DFT results

compound & space group & system & experiment & functional & remark & result \\
\hline
Bi23ScGe2O40 & P1 & - & - & r²SCANh & - & energy of formation -1.41 eV/atom \\
wurtzite gallium arsenide & P63mc & - & - & DFT-HSE06 & - & net moment 0.00 μB/atom \\
Ni3Pt7 & P4/mmm & - & - & DFT-r2SCAN & - & density 18.22 g/cm³; energy above competing phases 21 meV/atom; cohesive energy 5.47 eV/atom; states at Fermi level 1.20 per eV per atom \\
BaIn4Se7 & Pmn21 & - & - & r²SCAN+rVV10 & - & shear modulus 8 GPa; Young's modulus 23 GPa \\
Mg2HgSe3 & Cmc21 & - & - & DFT-r2SCAN & - & density 4.94 g/cm³; energy above competing phases 13 meV/atom; cohesive energy 2.97 eV/atom \\
Hf44WB90 & Cmmm & - & - & DFT-r2SCAN & - & density 11.26 g/cm³; energy above competing phases 6 meV/atom; cohesive energy 7.31 eV/atom; states at Fermi level 0.11 per eV per atom \\
Sc2Co3Ir & P63/mmc & (10-13) surface & - & DFT-r2SCAN & - & surface energy 2.15 J/m2 \\
CdIn4As4Se & R3m & - & - & HSE06+D3 & - & energy of formation -0.36 eV/atom \\
Nb7Rh6 & R-3m & - & - & DFT-r2SCAN & - & shear modulus 107 GPa; Young's modulus 279 GPa \\
Sr2AlO3Br & P21/c & - & - & DFT-HSE06 & - & computed least direct gap 5.18 eV \\
Mn5Si3-type Zr5Si3 & P63/mcm & - & volume = 18.71 Å³/atom (diffraction) & DFT (LDA) & - & volume 18.4 Å³/atom \\
HfTaRe & Imma & - & - & DFT-r2SCAN & - & net moment 0.00 μB/atom \\
MoZn7 (111) & Fm-3m & - & - & BEEF-vdW, on RPBE's structures & - & adsorption energy of H by BEEF-vdW -0.45 eV \\
epsilon-tantalum nitride (10-11) & P-62m & - & - & r²SCAN+rVV10 & - & surface energy 2.93 J/m2 \\
beta-rubidium oxalate & - & - & - & G0W0@r²SCAN, before the exciton & - & computed band gap by G0W0, before the exciton 6.83 eV \\
Fe2NiP & I-4 & - & - & DFT-r2SCAN & - & elongation of the equilibrium shape 1.21; flatness of the equilibrium shape 1; share of the equilibrium shape on its main form of face 53 %; mean surface energy of the equilibrium shape 1.58 J/m²; formation energy of a 5 nm particle -0.170 eV per atom; sphericity of the equilibrium shape 0.91 \\
CsSmSiS4 & P212121 & - & - & G0W0 with the Bethe-Salpeter equation (from r²SCAN) & 4f levels left out & computed optical gap by G0W0 and the Bethe-Salpeter equation 4.09 eV; energy of the lowest direct exciton by G0W0 and the Bethe-Salpeter equation 4.12 eV; computed binding energy of the exciton that the optical gap counts 0.67 eV \\
KLaTe2 & R-3m & - & - & G0W0@r²SCAN & - & computed band gap by G0W0 2.67 eV \\
HfMoZn4 (210) & F-43m & - & - & DFT-r2SCAN & - & surface energy 2.08 J/m2 \\
Ag2HgGeTe2S2 (100) & C2 & - & - & DFT-r2SCAN & - & ionization energy 5.02 eV \\
Fe2Zn5 & C2/m & - & - & DFT-r2SCAN & - & density 7.79 g/cm³; energy above competing phases 20 meV/atom; cohesive energy 2.39 eV/atom; states at Fermi level 0.28 per eV per atom \\
α-cristobalite SiO2 & P41212 & - & SiO2 (amorphous, fused silica): band gap = 9.0 eV (298 K) & DFT-HSE06 & - & computed band gap 7.41 eV \\
Rb3AuSn4 (110) & Pmmn & - & - & DFT-r2SCAN & - & ionization energy 2.34 eV \\
Ca2Pd3Cu & R-3m & (10-11) surface & - & r²SCAN+rVV10 & - & surface energy 1.36 J/m2 \\